DFT results

Ca3RhCu (space group P2_1/m), (100) biaxial strain, ε = +1.6%
functional: r2SCAN
energy relative to the unstrained cell: 2.559 meV/atom
mean in-plane stress, positive in tension: 1.072 GPa

ZnInPTe (space group R3m), using the ZnInPSe cell parameters
functional: N12
computed smallest direct gap: 1.146 eV

MnFe8Pt3Pd4 (space group P4mm), using the MnFe8Co3Pd4 cell parameters
functional: r2SCAN
density of states within about 0.4 eV of the Fermi level: 0.676 states/eV per atom
spin polarisation near the Fermi level: -60.92 %
largest spin moment on one atom: 3.253 μB

Hf3ZrCN2 (space group R3m)
functional: PET-OMAD-S (machine-learned potential)
remark: without LO-TO splitting
highest zone-center phonon: 600 cm-1

CaPdGa (space group P21/c)
functional: PBEsol
density of states within about 0.4 eV of the Fermi level: 0.413 states/eV per atom

Nb2Ni2Zn3 (space group C2/m), -1% [010] uniaxial strain
functional: PBEsol
density of states within about 0.2 eV of the Fermi level: 0.653 states/eV per atom
energy relative to the unstrained cell: 0.581 meV/atom
uniaxial stress, positive in tension: -1.194 GPa

CrRuGa (space group P3m1)
functional: rMGGAC
remark: doubtful
magnetic moment: 0.14 μB/atom

Zr3Pd2Ni2Bi2As2 (space group Pm)
functional: PET-OMat-S (machine-learned potential)
shear modulus (Hill average): 36.67 GPa
Young's modulus (Hill average): 98.25 GPa
Poisson's ratio (Hill average): 0.340
longitudinal speed of sound in a polycrystal: 4.074 km/s
transverse speed of sound in a polycrystal: 2.007 km/s
elastic Debye temperature: 249.6 K

Nd3GeN (space group Pm-3m)
functional: PET-OMat-S (machine-learned potential)
formation energy: -0.88 eV/atom

alpha′-Ag3In (space group Pm-3m), +2.4% [110] uniaxial strain
functional: SevenNet-l3i5 (machine-learned potential)
volume: 19.1 Å³/atom
measured: unstrained Ag3In (Pm-3m): volume = 17.79 Å³/atom (diffraction)

PbZn4S5 (space group I-4m2)
functional: AM05
hole mass (harmonic mean over directions): 0.403 m_e

Cu3Ag (space group I4/mmm)
functional: HSE06
volume: 13.5 Å³/atom

V2MoO8 (space group Cmm2)
functional: PBEsol+U
hole mass (harmonic mean over directions): 1.949 m_e

GeSe2 (space group C2/c)
functional: r2SCAN
computed smallest direct gap: 0.551 eV
measured: GeSe2 (P21/c): band gap = 2.5 eV (crystalline)

C6H14F2N2O10Sn2 (space group P-1), at 1 GPa
functional: rVV10
volume: 9.3 Å³/atom
measured: C6H14F2N2O10Sn2 (P-1) at ambient pressure: volume = 9.83 Å³/atom (diffraction)

SiH3Cl (space group Cmc2_1)
functional: rev-vdW-DF2
electron effective mass: 0.70 m_e